| Compound | Symmetry | Case | Method | Remark | Result | lab value |
|---|---|---|---|---|---|---|
| NiFe7 | Pmmm | - | optPBE-vdW | - | electronic density of states near the Fermi level (within about 0.2 eV) 1.050 states/eV per atom; spin polarization near EF -26.31 %; largest local spin magnetic moment μ_spin 2.634 Bohr magnetons | - |
| GaCuSi2O6 | R3 | +2% biaxial (0001) strain at constant perpendicular cell length | r2SCAN | doubtful | reciprocal of the direction-averaged inverse hole effective mass 4.380 m_e | - |
| FeTiB2 | P2_1/c | - | PBEsol | - | volume per atom 9.0 A^3/atom | - |
| Al2Pt3Co | P4mm | - | optB88-vdW | doubtful: it includes the strain energy of another functional's geometry | ΔHf -0.61 eV atom⁻¹ | - |
| Co4V3TaGe4 | Cm | - | HSE06 | doubtful: it includes the strain energy of another functional's geometry | E − E(Pm ordering) 3.930 meV atom⁻¹ | - |
| Hg2Pb2S3Te | Amm2 | - | HSE06 | - | ΔHf -0.26 eV atom⁻¹ | - |
| GaAl5P5As | Pmm2 | - | PET-OMAD-S (machine-learned potential) | - | volume per atom 20.8 A^3/atom | - |
| Ag2Sb2MnSe6 | C2/m | on the lattice of Ag2Sb2MnS6 | r2SCAN+rVV10 | - | electronic density of states near the Fermi level (within about 0.4 eV) 0.322 states/eV per atom; spin polarization near EF 36.95 %; largest local spin magnetic moment μ_spin 4.112 Bohr magnetons | - |
| C4H16Cl6N2Pt | Immm | at a pressure of 4 GPa | r2SCAN+D3(BJ) | - | volume per atom 10.6 A^3/atom | - |
| Tl2PdS2 | Cmc21 | - | PET-OMat-S (machine-learned potential) | without LO-TO splitting | maximum zone-center phonon frequency (no LO-TO splitting) 302 1/cm | - |
| PtFe3 | Cmmm | fixed Fe3Ni cell | SCAN | - | net magnetic moment μ 1.97 μ_B/atom | unstrained Fe0.75Pt0.25 (Pm-3m): saturation moment per atom = 2.15 μB |
| MnB2 | Pmmn | - | PBEsol+SOC | - | net magnetic moment μ 0.11 μ_B/atom | MnB2 (AlB2 type, P6/mmm): saturation moment per atom = 0.0833 μB (bulk magnetic measurements) |
| Sn4ZrS7Se3 | P3m1 | - | r2SCAN+rVV10 | - | ΔHf -0.77 eV atom⁻¹ | - |
| ScAuLiAl | F-43m | - | PBEsol | - | reciprocal of the direction-averaged inverse hole effective mass 0.426 m_e; Hill-averaged shear modulus GH 62.72 GPa; VRH Young's modulus 155.5 GPa; c11 147.9 GPa; c12 75.27 GPa | - |
| C4Cl3CoO4Si | R3 | - | r2SCAN+D3(BJ) | - | Hill-averaged shear modulus GH 3.68 GPa; VRH Young's modulus 9.69 GPa; c11 15.14 GPa; c12 8.66 GPa; c13 1.96 GPa | - |
| Ga3PtIr2 | P4/mmm | - | r2SCAN | - | electronic density of states near the Fermi level (within about 0.2 eV) 0.498 states/eV per atom | - |